Calculated properties

GGA-PBE gives Li4TaNb3O12 (R3) a volume of 11 Å³ per atom.

MACE-MPA-0 (machine-learned potential) gives Pd3Cu (I4/mmm) a volume of 15 Å³ per atom.

GGA-PBEsol predicts that monoclinic tantalum tungsten carbide TaWC2 (C2/m, no. 12) has a volume of 11 Å³ per atom.

PW91 gives SrCa2Ga3Ge3H3 (R3) a volume of 19 Å³ per atom.

MACE-MPA-0 (machine-learned potential) gives cubic Zr2HO3 (Pn-3m, no. 224) a volume of 11 Å³ per atom.

r²SCAN gives Ag2CdHgAs2S6 (P1) a volume of 23 Å³ per atom.

GGA-PBE predicts that trigonal palladium nickel bismuth antimonide PdNiBiSb (P3m1, no. 156) has a volume of 20 Å³ per atom.

GGA-PBEsol gives orthorhombic Ga3AlP3As (Amm2, no. 38) a volume of 21 Å³ per atom.

PET-OMat-S (machine-learned potential) predicts that LiSr3CaGaAs4 (Cm) has a volume of 27 Å³ per atom.

GGA-PBEsol gives wurtzite gallium antimonide (P63mc, no. 186) a volume of 28 Å³ per atom.

GGA-PBE predicts that orthorhombic rhodium iridium oxide RhIrO4 (Cmmm, no. 65) has a volume of 11 Å³ per atom.

SevenNet-l3i5 (machine-learned potential) gives monoclinic Ga3AlIn2Sc4N10 (Cm, no. 8) a volume of 11 Å³ per atom.

r2SCAN+rVV10 predicts that B1 lead telluride has a volume of 34 Å³ per atom. Experimentally, PbTe (Fm-3m) has a volume of 33.73 Å³/atom (diffraction).

MACE-MPA-0 (machine-learned potential) gives hexagonal Cs-Na compound CsNa2 (P63/mmc, no. 194) a volume of 58 Å³ per atom.

PET-OMAD-S (machine-learned potential) gives monoclinic ordered Cd0.2Zn0.8Se (Cm, no. 8) a volume of 23 Å³ per atom.

PET-OMAD-S (machine-learned potential) predicts that cubic calcium chloride (Fm-3m, no. 225) has a volume of 24 Å³ per atom. As measured, CaCl2 (Pnnm) has a volume of 28.09 Å³/atom (diffraction).

r2SCAN+rVV10 gives zircon-type lutetium orthovanadate (I41/amd, no. 141) a volume of 13 Å³ per atom. In experiments on it, the volume is 12.80 Å³/atom (298 K, diffraction).

GGA-PBE predicts that monoclinic ordered In0.5Ga0.5As (C2, no. 5) has a volume of 27 Å³ per atom.

SevenNet-l3i5 (machine-learned potential) predicts that orthorhombic zirconium tin oxide ZrSn3O8 (Fmm2, no. 42) has a volume of 31 Å³ per atom.

GGA-PBEsol predicts that SiGe3 (P-4m2) has a volume of 22 Å³ per atom.

r²SCAN gives monoclinic SnTiGe4O12 (C2, no. 5) a volume of 13 Å³ per atom.

GGA-PBEsol predicts that tetragonal zirconium ruthenium oxide ZrRuO4 (I41md, no. 109) has a volume of 12 Å³ per atom.

MACE-MPA-0 (machine-learned potential) gives trigonal ordered In0.5Ga0.5P (P3m1, no. 156) a volume of 24 Å³ per atom.

GGA-PBEsol predicts that B20 nickel monosilicide has a volume of 11 Å³ per atom. Experiment gives NiSi (Pnma) a volume of 12.15 Å³/atom (diffraction).

GGA-PBEsol predicts that cubic hafnium scandium nitride Hf3ScN4 (Pm-3m, no. 221) has a volume of 11 Å³ per atom.

PET-MAD-S 1.6 (machine-learned potential) gives orthorhombic hafnium zirconium niobium nitride HfZrNbN3 (Imm2, no. 44) a volume of 12 Å³ per atom.

GGA-PBEsol gives CsKClI (P4/mmm) a volume of 45 Å³ per atom.

GGA-PBEsol predicts that trigonal scandium indium gallium nitride ScInGaN3 (P3m1, no. 156) has a volume of 11 Å³ per atom.

PET-OMAD-S+D3(BJ) (machine-learned potential) predicts that rhombohedral ordered Cd0.5Zn0.5Se (R3m, no. 160) has a volume of 24 Å³ per atom.

PET-OMat-S (machine-learned potential) predicts that Ti2WN3 (C2/m) has a volume of 10 Å³ per atom.

GGA-PBEsol gives tetragonal ordered In0.125Ga0.875Se (P-42m, no. 111) a volume of 23 Å³ per atom.

GGA-PBE gives Sn2Ge2Te3Se (Cm) a volume of 30 Å³ per atom.